Calculated properties

## ordered Ga0.4Al0.6P in Cm, Sn_Ga defect, 1 in 6
PBEsol results
a-axis length: 6.749 Å
b-axis lattice constant: 19.32 Å
lattice constant c: 3.884 Å
⟨d_NN⟩ (dopant site, 4-fold coordination): 2.520 Å
ΔV/V (per-atom volumes): 1.235 %

## Al1 Bi1 O6 Sc2 in R3
PBE results
a-axis length: 5.394 Å
lattice constant c: 14.57 Å
density ρ: 5.724 g cm⁻³
avg. NN distance r_NN: 2.021 Å
average distance from Sc to its 6 nearest neighbors: 2.151 Å

## Ge2 Pt3 Si1 Ti3 in I-4m2
PBE results
a-axis length: 4.212 Å
lattice constant c: 17.89 Å
density ρ: 9.442 g cm⁻³
avg. NN distance r_NN: 2.572 Å
shortest nearest-neighbor distance: 2.551 Å

## half-Heusler LiGaSi
PBEsol results
remark: doubtful
a-axis length: 5.862 Å
avg. NN distance r_NN: 2.538 Å
average distance from Si to its 4 nearest neighbors: 2.538 Å
measured: a = 6.091 Å (diffraction)

## Ga1 Th2 in I4/mcm
r²SCAN results
a-axis length: 7.546 Å
lattice constant c: 5.848 Å
measured: a = 7.481, c = 5.95 Å (diffraction)

## half-Heusler hafnium nickel stannide in F-43m
r²SCAN results
a-axis length: 6.069 Å
density ρ: 10.57 g cm⁻³
avg. NN distance r_NN: 2.628 Å
shortest nearest-neighbor distance: 2.628 Å
measured: a = 6.083 Å (diffraction), density = 10.5 g/cm³ (AgAsMg type, powder, X-ray density)

## Co2 Si2 Zr1 in Fmmm, under -1% of biaxial strain in the (110) plane (on the ordered crystal's own axes)
PBE results
a-axis length: 5.239 Å
b-axis lattice constant: 5.324 Å
lattice constant c: 9.578 Å

## Ba2HfRuO6 in P4/mmm, F substituting for O (next to 2 Ru), 16.7% F
r²SCAN results
remark: not the ground state
a-axis length: 4.145 Å
lattice constant c: 8.209 Å
⟨d_NN⟩ (dopant site, 2-fold coordination): 2.101 Å
ΔV/V (per-atom volumes): 2.837 %